Calculated properties

crystal & symmetry & functional & calculated band gap E_g [eV] & expt. \\
\hline
HgCdPCl & C2/m & HSE & 1.25 & - \\
RbSb(PF6)F3 & R3m & HSE & 7.31 & - \\
OsRe2Si2 & I4/mmm, #139 & GGA-PBEsol & 0.00 & - \\
HfHg2Cl6 & P-1, #2 & HSE06+D3 & 3.64 & - \\
ZrYSb & I4/mmm, #139 & r2SCAN+rVV10 & 0.00 & - \\
AuI2Cl & P-421m & r2SCAN+rVV10 & 0.83 & - \\
PbAl6Si4 & R-3c, #167 & r²SCAN & 0.00 & - \\
Co12CeB6 & R-3m, #166 & r²SCAN & 0.00 & band gap = 0 eV (a metal, no gap) \\
BiTlS2 & R-3m, #166 & HSE & 0.83 & band gap = 0.4 eV \\
CdSiP2 & I-42d, #122 & HSE & 2.02 & band gap = 2.2 eV \\
Sr2Sb2O2Se3 & C2/m & evGW0 & 1.43 & Sr2Sb2O2Se3 (P21/c): band gap = 1.72 eV (powder, diffuse reflectance) \\
černýite (SnCdCu2S4) & - & HSE & 1.07 & band gap = 1.24 eV (stannite, 300 K, direct, average or recommended value) \\
BeNaP & C2/m, #12 & HSE & 2.20 & - \\
CsNa2NbSe4 & I-42m & r2SCAN+rVV10 & 2.00 & - \\
AgMoO6As & Pnma, #62 & HSE & 3.21 & - \\
Ca3YB3O9 & Amm2, #38 & HSE & 6.06 & - \\
HgK2I4 & P-4m2, #115 & HSE & 1.68 & - \\
MoBiYO6 & Pca2_1, #29 & r²SCAN & 2.73 & - \\
TiSe3 & Pmmn, #59 & r2SCAN+rVV10 & 0.07 & - \\
RbHTe & R3m, #160 & HSE & 3.39 & - \\
PdO2 & Pnnm, #58 & r²SCAN & 0.43 & - \\
AuPdTa & Ama2, #40 & r²SCAN & 0.00 & - \\
KH2F3 & Immm & DD-r2SCANH & 14.03 & - \\
TlLiTeO3 & R3m, #160 & HSE & 3.56 & - \\
W2PSe4Cl3 & R3, #146 & HSE & 2.04 & - \\
lucabindiite (KAs4O6Cl) & - & HSE & 4.67 & - \\
CuAgI2 & P-4m2, #115 & HSE & 2.43 & - \\
Ba2TeI2 & R-3m & r2SCAN+rVV10 & 2.93 & - \\
tetradymite-type Bi2Te2Se & R-3m & HSE & 0.71 & band gap = 0.28 eV (kawazulite, rhombohedral tetradymite-type, 295 K, infrared transmission) \\
Ir3MgSi7 & R-3c, #167 & r²SCAN & 0.00 & - \\
MgCsH3 & R-3m, #166 & r2SCAN+rVV10 & 3.31 & - \\
3R-WSe2 & R3m & HSE & 1.57 & WSe2 (2H, P63/mmc): band gap = 1.2 eV \\